{"formula": "tetragonal Cs5AuSn4 intermetallic", "sg": "I-4, No. 82", "case": "without spin polarization", "xc": "r2SCAN", "calculated direct gap E_g^dir [eV]": 0.95}
{"formula": "SrTa2O6", "sg": "P-31m", "xc": "HSE06", "calculated direct gap E_g^dir [eV]": 6.06, "measured": "SrTa2O6 (orthorhombic, Pnma): band gap 4.4 eV"}
{"formula": "HfIBr2", "sg": "Amm2", "xc": "HSEsol", "calculated direct gap E_g^dir [eV]": 1.05, "density [g/cm^3]": 5.38}
{"formula": "monoclinic potassium titanium chloride KTiCl3", "sg": "C2/c, No. 15", "xc": "r²SCAN+U+rVV10", "calculated direct gap E_g^dir [eV]": 2.21}
{"formula": "rhombohedral rubidium sodium scandium fluoride RbNa2ScF6", "sg": "R3, No. 146", "xc": "HSE06", "calculated direct gap E_g^dir [eV]": 9.02}
{"formula": "triclinic sodium zinc indium sulfide Na2ZnIn2S5", "sg": "P-1, No. 2", "xc": "HSE06", "calculated direct gap E_g^dir [eV]": 2.63}
{"formula": "monoclinic RbNa3GeO3", "sg": "P2_1, No. 4", "xc": "HSE06", "calculated direct gap E_g^dir [eV]": 2.82}
{"formula": "monoclinic Cd3ZnTe2Se2", "sg": "Pc, No. 7", "xc": "HSE06", "calculated direct gap E_g^dir [eV]": 1.65}
{"formula": "tetragonal lithium niobium molybdenum oxide LiNbMoO6", "sg": "P-42_1m, No. 113", "xc": "r2SCAN", "calculated direct gap E_g^dir [eV]": 2.51}
{"formula": "AlTaO4", "sg": "C2/m", "xc": "HSE06", "calculated direct gap E_g^dir [eV]": 6.08}
{"formula": "Fe3O4", "sg": "I212121", "xc": "r²SCAN+U", "calculated direct gap E_g^dir [eV]": 0.93}
{"formula": "orthorhombic perovskite SrPbO3", "xc": "HSE06", "calculated direct gap E_g^dir [eV]": 1.38, "measured": "band gap 1.76 eV (optical)"}
{"formula": "hexagonal LaZnNS", "sg": "P6_3mc, No. 186", "xc": "r²SCAN+rVV10", "calculated direct gap E_g^dir [eV]": 2.61}
{"formula": "Ra2LuNbO6", "sg": "R-3m", "xc": "r2SCAN", "calculated direct gap E_g^dir [eV]": 2.61}
{"formula": "monoclinic LuYTaVO8", "sg": "P2, No. 3", "xc": "HSE06", "calculated direct gap E_g^dir [eV]": 3.94}
{"formula": "orthorhombic barium aluminum selenide BaAl2Se4", "sg": "Cccm, No. 66", "xc": "HSE06", "calculated direct gap E_g^dir [eV]": 4.14, "density [g/cm^3]": 4.11, "measured": "BaAl2Se4 (P4/nnc): density 4.18 g/cm³ (directly measured density)"}
{"formula": "orthorhombic TaO2Cl2", "sg": "Cmmm, No. 65", "xc": "HSE06", "calculated direct gap E_g^dir [eV]": 2.05}
{"formula": "LiCu3O4", "sg": "C2/m", "xc": "HSE06", "calculated direct gap E_g^dir [eV]": 2.11}
{"formula": "Si2O3Br2", "sg": "P-4", "xc": "HSE06", "calculated direct gap E_g^dir [eV]": 6.28}
{"formula": "monoclinic lithium nickel nitride Li5Ni2N3", "sg": "C2/m, No. 12", "xc": "r2SCAN", "calculated direct gap E_g^dir [eV]": 1.14}
{"formula": "SiPNCl6", "sg": "C2/m", "xc": "HSE06", "calculated direct gap E_g^dir [eV]": 4.55}
{"formula": "orthorhombic Al4CO4", "sg": "Cmc2_1, No. 36", "xc": "HSE06", "calculated direct gap E_g^dir [eV]": 5.31}
{"formula": "half-Heusler LiMgSb", "sg": "F-43m", "xc": "HSE06", "calculated direct gap E_g^dir [eV]": 2.49, "density [g/cm^3]": 3.50}
{"formula": "rhombohedral PaNpO2F6", "sg": "R-3, No. 148", "xc": "r2SCAN", "calculated direct gap E_g^dir [eV]": 1.47}
{"formula": "orthorhombic potassium lithium aluminum phosphide K2LiAlP2", "sg": "Ibam, No. 72", "xc": "HSE06", "calculated direct gap E_g^dir [eV]": 2.98}
{"formula": "orthorhombic sodium copper hafnium selenide NaCuHf2Se5", "sg": "Cmcm, No. 63", "xc": "HSE06", "calculated direct gap E_g^dir [eV]": 1.31, "density [g/cm^3]": 6.42, "decomposition energy (negative if stable) [meV atom⁻¹]": -2}
{"formula": "LiScTiO4", "sg": "I-4m2", "xc": "r2SCAN", "calculated direct gap E_g^dir [eV]": 2.72}
{"formula": "cubic strontium lutetium tantalum oxide Sr2LuTaO6", "sg": "Fm-3m, No. 225", "xc": "HSE06", "calculated direct gap E_g^dir [eV]": 5.11}
{"formula": "KNaO2", "sg": "P63/mmc", "xc": "HSE06", "calculated direct gap E_g^dir [eV]": 3.57, "density [g/cm^3]": 2.52}
{"formula": "orthorhombic Ti2IBr3", "sg": "Pmn2_1, No. 31", "xc": "HSE06", "calculated direct gap E_g^dir [eV]": 2.59}
{"formula": "monoclinic S3O4F6", "sg": "C2, No. 5", "xc": "r²SCAN+D4", "calculated direct gap E_g^dir [eV]": 4.34}
{"formula": "P4S5", "sg": "P21/m", "xc": "HSE06", "calculated direct gap E_g^dir [eV]": 3.20}